[PBE+U] Mg4MnO5 (R-3m): highest spin moment of any atom = 4.527 μB
[DFT-PBE] HfMn₆Sn₆ (P6/mmm, no. 191), ferromagnetic (0001) planes stacked antiferromagnetically: magnetic moment per atom = 0.00 Bohr magnetons per atom
[DFT-PBEsol] NaPd2O3 (R-3m) (remark: doubtful: the gap is so narrow that the bands may be crossed or inverted): calculated band gap = 0.06 eV
[CHGNet 0.3.0 (machine-learned potential)] Ag2InTaO5 (P4mm): lowest zone-centre optic mode frequency (negative when imaginary) = 20.30 cm^-1
[PBE+D3(BJ)] ZrPtS₂Se₂ (P2/m, no. 10): volume = 21.3 Å³ per atom
[DFT-r2SCAN] MoCd₃ (Pm3̄m, no. 221): D(E) averaged from about 0.2 eV below to about 0.2 eV above E_F = 0.280 states/eV per atom, Fermi-surface average of v_F = 3.776 10⁵ m/s, shear modulus (VRH average) = 54.85 GPa, isotropic Young's modulus in the Voigt–Reuss–Hill (VRH) scheme = 142.1 GPa, second-order elastic constant C11 = 166.3 GPa, second-order elastic constant C12 = 90.70 GPa
[DFT-PBE] Al₄P₂AsSb (Pmm2, no. 25), under 6 GPa pressure: maximum first-shell Al–neighbour separation r_max = 2.578 Å, volume strain ε_V = -7.209 %
[DFT-PBEsol] PdFe (R3̄m, no. 166): magnetic moment per atom = 1.58 Bohr magnetons per atom; vs measured: Fe0.5Pd0.5 (alloy, Fm-3m): saturation moment per atom 1.604 μB
[DFT (LDA)] BeBrCl (Pbam, no. 55), under uniaxial strain of -3% in the [001] direction: electron effective mass m* = 0.52 m_0
[DFT-PBEsol] KLiAgI₃ (Pmm2, no. 25): unit cell dimension a = 4.379 Å, cell length b = 4.412 Å, c-axis length = 10.71 Å, crystal density = 4.290 g/cm^3, mean NN distance = 2.909 Å
[DFT-PBE] KBiTi₂O₆ (P4/mmm, no. 123): crystal density = 6.023 g/cm^3, mean NN distance = 2.112 Å, unit cell dimension a = 3.938 Å, c-axis length = 7.819 Å, Bi-site bond length averaged over the 12 nearest neighbours = 2.703 Å; vs measured: K0.5Bi0.5TiO3 (alloy, tetragonal, P4mm): density 5.77 g/cm³ (ceramic, 298 K, X-ray density, powder XRD Rietveld)
[DFT-PBEsol] Sc2GaAlO6 (Cm), -0.5% uniaxial strain along [100]: maximum first-shell O–neighbour separation r_max = 2.261 Å, mean ε_trans = 0.085 %
[DFT-r2SCAN] Li₂FeSi₂O₆ (C2/c, no. 15): highest spin moment of any atom = 3.610 μB
[DFT-PBEsol] CdSnSi₂O₆ (C2/c, no. 15), under biaxial strain of -2.4% in the (001) plane: volume = 12.4 Å³ per atom
[AM05] KLaZr₂O₆ (Amm2, no. 38) (remark: doubtful): electron effective mass m* = 0.64 m_0
[PET-OMat-S (machine-learned potential)] Ru4SiGe (P-6m2): second-order elastic constant C11 = 185.1 GPa, second-order elastic constant C12 = 336.5 GPa, second-order elastic constant C13 = 184.1 GPa, second-order elastic constant C33 = 318.0 GPa, second-order elastic constant C44 = 23.78 GPa
[PBE+D3] LiInO₂ (lithium indium oxide) (I4₁/amd, no. 141), under biaxial strain of -3.6% in the (001) plane: E_strained − E_unstrained = 21.50 meV atom⁻¹, mean biaxial stress (tension positive) = -7.979 GPa
[DFT-PBE] δ-hafnium nitride (remark: without LO-TO splitting): ω_max(Γ) = 487 cm^-1
[DFT (LDA)] eta-Zr₄Ru₂N, under 4 GPa pressure: calculated band gap = 0.00 eV
[MACE-MPA-0 (machine-learned potential)] SrPbSn₂O₆ (Pmm2, no. 25): volume = 14.1 Å³ per atom
[PBE+D3(BJ)] WMoS2Se2 (P-6m2): electron effective mass m* = 0.64 m_0
[SCAN] NbTiCN (R3m, no. 160): calculated band gap = 0.00 eV
[GLLB-SC] ZrSi₂O₆ (C2, no. 5), under uniaxial strain of -2% in the [100] direction: electron effective mass m* = 0.62 m_0
[DFT-PBEsol] Mg₂GeZnO₄ (Amm2, no. 38) (remark: doubtful: it includes the strain energy of another functional's geometry): E_form = -1.82 eV per atom
[PET-OMat-S (machine-learned potential)] NaBiPI (R3m): bulk modulus = 29 GPa
[DFT-PBEsol] NaMgF3 (Cmcm), started as Cmc21: volume = 11.1 Å³ per atom; vs measured: NaMgF3 (Pnma): volume 11.29 Å³/atom (300 K, diffraction)
[PBE+D4] Al₃PAs₂ (C222₁, no. 20) (remark: doubtful): electron effective mass m* = 0.37 m_0
[PW91] Sn₅Si₃ (P3m1, no. 156), under biaxial strain of +0.75% in the (0001) plane: D(E) averaged from about 0.2 eV below to about 0.2 eV above E_F = 0.120 states/eV per atom, E_strained − E_unstrained = 0.745 meV atom⁻¹, mean biaxial stress (tension positive) = 0.632 GPa
[DFT-PBEsol] Sr₃HfMn₂O₉ (P4mm, no. 99): D(E) averaged from about 0.4 eV below to about 0.4 eV above E_F = 0.384 states/eV per atom, highest spin moment of any atom = 2.595 μB
[DFT-r2SCAN] SnCaHf2O6 (Amm2): volume = 14.1 Å³ per atom
[DFT-PBEsol] Hf2Zr3O10 (R-3m), at 6 GPa: volume = 10.5 Å³ per atom
[DFT-PBE] OsIrGe (P4/nmm, no. 129): volume = 15.7 Å³ per atom